According to r2SCAN, δ-TaN (space group Fm-3m) has a cell volume per atom of 10.7 Å³ per atom. Experiment gives TaN (P6/mmm) a volume of 11.28 Å³/atom (diffraction).
At the MACE-MPA-0 (machine-learned potential) level, Pd3Ni5Si8 (space group #6) (+1.5% (010) biaxial strain) shows an E(ε) − E(0) of 2.713 meV atom⁻¹ and an average in-plane stress (σ_xx + σ_yy)/2 (tensile > 0) of 2.237 GPa.
At the PBE level, GaAl2As2P (space group #8) (uniaxial strain ∥ [100]: +2.4%) shows an average electron effective mass of 0.35 m₀.
According to LDA, B3 magnesium monoxide has a heat of formation of -2.93 eV per atom. Experiment gives MgO (periclase, Fm-3m) a formation enthalpy of -601.7 kJ/mol (298 K, coarse crystals).
According to PBE, SnSSe (space group #160) (uniaxial strain ∥ [1-100]: -1.6%) has an E(ε) − E(0) of 1.233 meV atom⁻¹ and a stress along the uniaxial loading direction (positive for tension) of -0.924 GPa.
According to PBEsol, CsCdI2Br (space group #5) has a mass per unit volume of 5.121 g cm⁻³, an average distance from each atom to its closest neighbor of 3.054 Å, a lattice parameter a of 8.515 Å, a cell parameter along the b axis of 15.65 Å, a cell parameter along the c axis of 7.057 Å and a β (conventional cell) of 127.0 deg.
At the AM05 level, ScMg3 (space group #221) shows a Poisson's ratio (Voigt–Reuss–Hill average) of 0.332.
At the SCC-DFTB+LJ (tight binding) level, a nanosheet of carbon (+1.6% in-plane biaxial strain) (remark: without LO-TO splitting) shows a highest Γ-point phonon frequency of 1657 cm^-1.